Simulation summary

## NiRh<sub>2</sub>Co [I-4m2]
PBEsol results
volume: 12.0 Å³/atom

## beta-gallium mononitride, under biaxial strain of -2.4% in the (001) plane
WC results
volume: 11.6 Å³/atom
experiment: unstrained GaN (P63mc): volume = 11.52 Å³/atom (diffraction)

## Ga4NP2As [Pmm2]
r2SCAN results
volume: 18.3 Å³/atom

## V<sub>2</sub>WTaGe<sub>2</sub> [P4mm]
MACE-MPA-0 (machine-learned potential) results
volume: 14.7 Å³/atom

## RhSc<sub>2</sub>Mg<sub>3</sub> [P4/mmm]
LDA results
volume: 19.8 Å³/atom

## Ti6InGa [P-6m2]
r2SCAN results
volume: 17.1 Å³/atom

## Ta<sub>2</sub>ScLaO<sub>8</sub> [C2], under biaxial strain of -2% in the (100) plane
r2SCAN results
volume: 12.1 Å³/atom

## yttrium oxytelluride [I4/mmm], at a pressure of 5 GPa
HSE06 results
volume: 18.1 Å³/atom

## VPtAl2 [P4/mmm]
vdW-DF2 results
volume: 15.2 Å³/atom

## In<sub>3</sub>P<sub>2</sub>As [Pmn2<sub>1</sub>]
PET-OMAD-S (machine-learned potential) results
volume: 26.3 Å³/atom

## NOClF<sub>4</sub> [I4cm], at a pressure of 3 GPa
r²SCAN+D3(BJ)-ATM results
volume: 12.6 Å³/atom

## IrW [P4/nmm]
LDA results
volume: 14.7 Å³/atom
experiment: IrW (Pmma): volume = 14.78 Å³/atom (diffraction)

## Ca<sub>2</sub>BaPAs [P4mm]
HSE06 results
volume: 36.4 Å³/atom

## GaIn<sub>2</sub>AsSb<sub>2</sub> [I-4m2]
HSE06 results
volume: 30.8 Å³/atom

## In2AlP2As [I-4m2], +1.6% biaxial strain in the (001) plane
r2SCAN results
volume: 25.0 Å³/atom

## SnCu<sub>4</sub>SiS<sub>6</sub> [Cm], under biaxial strain of -3.6% in the (001) plane
LDA results
volume: 17.0 Å³/atom

## Ba2Cu2MnO2Se2 [I4/mmm]
PET-OMat-S (machine-learned potential) results
volume: 19.3 Å³/atom

## LaBa [P-3m1]
LDA results
volume: 41.4 Å³/atom

## AlInPAs [P3m1], at a pressure of 3 GPa
r2SCAN results
volume: 23.3 Å³/atom

## InAg<sub>8</sub>Au<sub>2</sub>Sb [C2/m], at a pressure of 10 GPa
r²SCAN+D3(BJ) results
volume: 16.6 Å³/atom

## InZn<sub>3</sub>AgSe<sub>5</sub> [P1]
PBEsol results
volume: 24.2 Å³/atom

## ordered ZnS<sub>0.8</sub>Te<sub>0.2</sub> [P3m1], uniaxial [1-100] strain of -3%
r2SCAN results
volume: 21.0 Å³/atom

## Ti3InN [Pm-3m]
HSE06 results
volume: 14.4 Å³/atom

## Ta2P3 [P-6m2]
rev-vdW-DF2 results
volume: 16.8 Å³/atom